| formula | symmetry | functional | remark | calculated band gap [eV] | experimental value |
|---|---|---|---|---|---|
| C<sub>15</sub>H<sub>13</sub>FN<sub>2</sub>O<sub>3</sub> | P-1 | HSE06 | - | 3.96 | - |
| K<sub>3</sub>Rb<sub>2</sub>AtO<sub>6</sub> | C2/m | HSE06 | - | 2.63 | - |
| Y6SeS5 | C2/m | HSE06 | - | 0.00 | - |
| FrHgF<sub>3</sub> (francium mercury fluoride) | Pm-3m | HSE06 | - | 2.36 | - |
| Y<sub>3</sub>Mg<sub>2</sub>Al intermetallic | P-3m1 | r2SCAN | - | 0.00 | - |
| Cs<sub>3</sub>Tl<sub>3</sub>CuBr<sub>8</sub> (cesium thallium copper bromide) | C2/m | HSE06 | - | 1.48 | - |
| Tl2CdBr8 | C2/m | HSE06 | - | 2.28 | - |
| HoHg2 | P6/mmm | r2SCAN | 4f levels left out | 0.00 | - |
| YPSe<sub>2</sub>S<sub>2</sub> | P-1 | HSE06 | - | 2.61 | - |
| Mg<sub>7</sub>SiN<sub>6</sub> | Ibam | HSE06 | - | 2.80 | - |
| HfInCuTe<sub>2</sub>S | Cmcm | r2SCAN | - | 0.26 | - |
| Zn<sub>2</sub>SnO<sub>4</sub> (zinc tin oxide) | P4<sub>1</sub>22 | HSE06 | - | 3.26 | - |
| Ag<sub>5</sub>Al<sub>3</sub> intermetallic | P1 | r2SCAN | - | 0.00 | - |
| K<sub>2</sub>Ag<sub>2</sub>TiS<sub>4</sub> (potassium silver titanium sulfide) | P4<sub>2</sub>/mcm | HSE06 | - | 2.30 | - |
| PbAlBrCl4 | C2/m | HSE06 | - | 4.79 | - |
| Ba2PdSn3 | Fmmm | r2SCAN | - | 0.00 | - |
| Sr2NiPdO5 | Cmc21 | HSE06 | - | 1.46 | - |
| CsCl<sub>5</sub> (cesium chloride) | C2/m | HSE06 | - | 3.50 | - |
| Rb3PbPu3S8 | R-3m | r²SCAN+rVV10 | - | 0.00 | - |
| C<sub>12</sub>H<sub>16</sub>CdK<sub>2</sub>N<sub>12</sub>O<sub>16</sub> | C2/m | HSE06 | - | 6.25 | - |
| NaBa<sub>3</sub>Tc<sub>2</sub>O<sub>9</sub> (sodium barium technetium oxide) | P-3m1 | HSE06 | - | 0.58 | - |
| InGa<sub>12</sub>Al<sub>6</sub> intermetallic | R-3m | r2SCAN | - | 0.00 | - |
| double perovskite RuNiY<sub>2</sub>O<sub>6</sub> | - | r²SCAN+U | - | 0.41 | - |
| RbEuBr<sub>3</sub> (rubidium europium bromide) | I4/mcm | HSE06 | - | 2.94 | - |
| In<sub>2</sub>WO<sub>6</sub> (indium tungsten oxide) | Pnnm | HSE06 | - | 3.90 | - |
| Sr<sub>2</sub>MnAu<sub>3</sub>Sb<sub>4</sub> (strontium manganese gold antimonide) | P-4m2 | HSE06 | - | 0.00 | - |
| CuTe<sub>2</sub> (copper telluride) | Pnnm | r²SCAN+rVV10 | - | 0.00 | CuTe2 (Pa-3): band gap = 0 eV (a metal, no gap) |
| Ba<sub>2</sub>GaTe (barium gallium telluride) | Cmcm | HSE06 | - | 0.14 | - |
| PdZrTe<sub>3</sub> (palladium zirconium telluride) | P2<sub>1</sub>/m | HSE06 | - | 0.00 | - |
| ZnPtTaO<sub>6</sub> (zinc platinum tantalum oxide) | P4<sub>2</sub>nm | r2SCAN | - | 0.00 | - |
| Bi<sub>4</sub>GeTe<sub>6</sub>S | P-3m1 | HSE06 | - | 0.76 | - |
| ordered Mg<sub>0.75</sub>Zn<sub>0.25</sub>O | P4/mmm | GW (G0W0@r²SCAN) | - | 5.38 | - |